Compound	Symmetry	System	Theory	Remark	net magnetic moment μ [μB/atom]	lab value
MnGeF4	R-3m	-	rVV10	-	0.83	-
MnFe5Pd2	Pmmm	-	r2SCAN-L	-	2.29	-
bcc Fe	Im-3m	under biaxial strain of +3% in the (110) plane, other dimensions fixed	DFT-PBEsol	-	2.22	unstrained Fe (bcc, Im-3m): saturation moment per atom 2.2 μB (0 K)
Co3Si	Pm-3m	-	DFT (LDA)	-	0.30	-
NbCu7	Fm-3m	-0.8% biaxial strain in the (001) plane	DFT-PBEsol	doubtful: a missing or small moment may come from starting with too little spin, or none	0.00	-
Mg2Fe3Ga	R-3m	-	MS-PBEl	-	1.14	-
Gd2MnIr4As3	P-4m2	-	PBEsol+SOC	-	1.58	-
Tl2MnSiSe4	I-42m	-	PBEsol+SOC	-	0.00	-
Na2FeBr4	Cmmm	spins 120° spiral	DFT (LDA)	-	0.00	-
BaMn2F6	P-31m	uud state	B3PW91	-	0.37	-
MnNb2O6	P4_2/mnm	-	TASK	-	0.56	-
GdOH	R-3m	+1.5% biaxial strain in the (0001) plane	mTASK	-	2.33	-
PtNi7	P-6m2	[11-20] axis strained uniaxially by +0.5%	DFT-HSE06	doubtful: the cell isn't fully relaxed	0.84	-
UGeO4	I4_1/amd	-	DFT-HSE06	-	0.33	-
C10H24Cu2N4O8	P-1	-	HISS	not the ground state	0.04	-
AuFeFBr3	P1	-	HSE06+D3	-	0.00	-
CoPt2Pd3	R32	-	DFT-PBEsol	-	0.65	-
ZrMn4In	F-43m	up-up-down-down magnetic structure	DFT-r2SCAN	-	0.00	-
Mo5Co	Cmmm	-	OFR2	-	0.35	-
Ru2CoPt4Cu	P4/mmm	-1.5% biaxial strain in the (001) plane	r2SCAN-L	-	0.54	-
MnSnS4	P2/m	spins ferromagnetic	DFT (LDA)	-	0.49	-
Ti3Co3Ge2Si	P-62m	[11-20] axis strained uniaxially by -3%	DFT-PBEsol	-	0.00	-
NiPt	P2/m	[001] axis strained uniaxially by +3%	DFT-PBEsol	-	0.50	unstrained Ni0.5Pt0.5 (alloy, Fm-3m): saturation moment per atom 0.22 μB (average moment per atom)
TiWAl10	P312	-	AM05	-	0.00	-
MoSbF6	P3	-	DFT-r2SCAN	not the ground state	0.38	-
Sc2Ni9Ga	P4/mmm	-1.2% biaxial strain in the (001) plane	HSEsol	doubtful: the cells may be in different spin or electronic states, so their differences needn't come from the stated change	0.23	-
TiFe2Sn	P4/mmm	lattice fixed to that of TiFe2Al	DFT-HSE06	-	0.00	-
Nb3Co2PtSi3	P3m1	-	MS1	-	0.11	-
MnCo	Pm-3m	-	DFT (LDA)	-	1.99	-
NpF4	I4_1/amd	-	PBEsol+SOC	-	0.53	-
LaMnAl6	P4/mmm	alternating spin-up and spin-down (110) planes	r2SCAN+rVV10	-	0.00	-
TiV2CrN4	Imma	Imma ordered phase, 46% dissimilar pairs	DFT-r2SCAN	doubtful	0.37	-